Simulation summary

rhombohedral CuCo₄ (R3̄m)
functional: MACE-MPA-0 (machine-learned potential)
atomic volume: 11.1 Å^3/atom

monoclinic SnTi₂Pb₃O₉ (Cm)
functional: r²SCAN
atomic volume: 13.0 Å^3/atom

tetragonal Ni₂AuCuCo (P4mm)
functional: EAM (force field)
atomic volume: 12.5 Å^3/atom

cubic Co₇Rh (Fm3̄m)
functional: WC
atomic volume: 11.1 Å^3/atom

rutile VO₂
functional: SevenNet-0 (machine-learned potential)
remark: doubtful: it relaxed to a cell whose proportions differ from the given one's by over 8%
atomic volume: 10.3 Å^3/atom
measured: volume 9.77 Å³/atom (diffraction)

trigonal Ga₄NAs₃ (P3m1)
functional: r²SCAN
atomic volume: 19.8 Å^3/atom

monoclinic SnSrP₂O₈ (C2/m)
functional: GGA-PBEsol
atomic volume: 13.3 Å^3/atom
measured: SnSrP2O8 (C2/c): volume 13.23 Å³/atom (293 K, diffraction)

orthorhombic AlLa₂Si₂ (Immm)
functional: HSE
atomic volume: 23.4 Å^3/atom

rhombohedral InLaS₂ (R3̄m), under an applied pressure of 1.5 GPa
functional: PET-OMAD-S (machine-learned potential)
atomic volume: 26.4 Å^3/atom

tetragonal RhNb₈ (I4/mmm)
functional: rVV10
atomic volume: 18.0 Å^3/atom

monoclinic Be₂CdS₃ (Cc)
functional: HSE
atomic volume: 17.3 Å^3/atom

cubic HfAu₃NaTe₄ (P4̄3m)
functional: HSE
atomic volume: 31.2 Å^3/atom

CO2-III (Cmce)
functional: HSE06+D3
remark: doubtful: two programs disagree under rVV10
atomic volume: 15.2 Å^3/atom
measured: CO2 (Pa-3): volume 14.82 Å³/atom (150 K, diffraction)

orthorhombic AuSmGe (Cmc2₁), under biaxial strain of -2% in the (0001) plane
functional: SevenNet-0 (machine-learned potential)
atomic volume: 22.3 Å^3/atom

tetragonal Zn₄Pt₅Ni (P4/mmm)
functional: MACE-MPA-0 (machine-learned potential)
atomic volume: 14.3 Å^3/atom

hexagonal Ti₂GeN (P6₃/mmc)
functional: r²SCAN
atomic volume: 12.8 Å^3/atom

hexagonal ZnS
functional: Stillinger-Weber (force field)
atomic volume: 19.7 Å^3/atom
measured: volume 19.81 Å³/atom (diffraction)

orthorhombic ordered CsMg₀.₅Cd₀.₅AgS₂ (C222)
functional: r²SCAN
atomic volume: 28.2 Å^3/atom

Y3Rh2CuIn3 (P-62m)
functional: r²SCAN
atomic volume: 20.9 Å^3/atom

Li2YScTe4 (P2/m)
functional: SevenNet-0 (machine-learned potential)
atomic volume: 27.6 Å^3/atom

gray As (R-3m), -1% uniaxial strain along [1-100]
functional: rVV10
atomic volume: 23.8 Å^3/atom
measured: unstrained As (R-3m): volume 21.53 Å³/atom (diffraction)

TiSi2-type TiGe₂
functional: r²SCAN
atomic volume: 15.8 Å^3/atom
measured: volume 15.97 Å³/atom (diffraction)

rhombohedral ordered GaSe₀.₅S₀.₅ (R3m), under biaxial strain of -1% in the (0001) plane
functional: r²SCAN+D3(BJ)
atomic volume: 22.6 Å^3/atom

Ga5PAs4 (Imm2)
functional: r²SCAN
atomic volume: 22.2 Å^3/atom